DFT results

formula; space group; case; method; remark; result; experiment
Al₈Cr₅; No. 160; -; PBEsol; -; "density of states within about 0.4 eV of the Fermi level 0.841 states/eV per atom; spin polarisation near the Fermi level 0.09 %; largest spin moment on one atom 0.811 μB"; -
TaS2; R-3m; Br substituting for S (site 2 of 2), 1 in 16; r²SCAN+D3(BJ); -; density of states within about 0.4 eV of the Fermi level 0.458 states/eV per atom; -
Ag₃SiTe₄; No. 121; -; PBEsol; -; energy of formation -0.02 eV per atom; -
FePt3; P63/mmc; -; HSE06; doubtful: it includes the strain energy of another functional's geometry; energy of formation -0.42 eV per atom; FePt3 (Pm-3m): formation enthalpy = -82.6 kJ/mol, or -0.214 eV per atom (give or take 0.024)
NiPt₃Co₃; No. 160; -; r2SCAN; -; net moment 1.07 μB per atom; -
NiTi₂; No. 227; Pt_Ni, 1 in 8; r2SCAN; -; substitution energy -1.49 eV; -
InPdTiMg; No. 99; Vac_Mg⁰, 32-atom cell, from the pure elements; r2SCAN; -; defect formation energy 1.26 eV; -
Fe₆UGe₆; No. 191; Si_Ge (site 3 of 3), 16.7% Si; PBEsol; doubtful; "density of states within about 0.4 eV of the Fermi level 1.256 states/eV per atom; spin polarisation near the Fermi level -10.88 %; net spin moment of the cell 9.033 μB"; -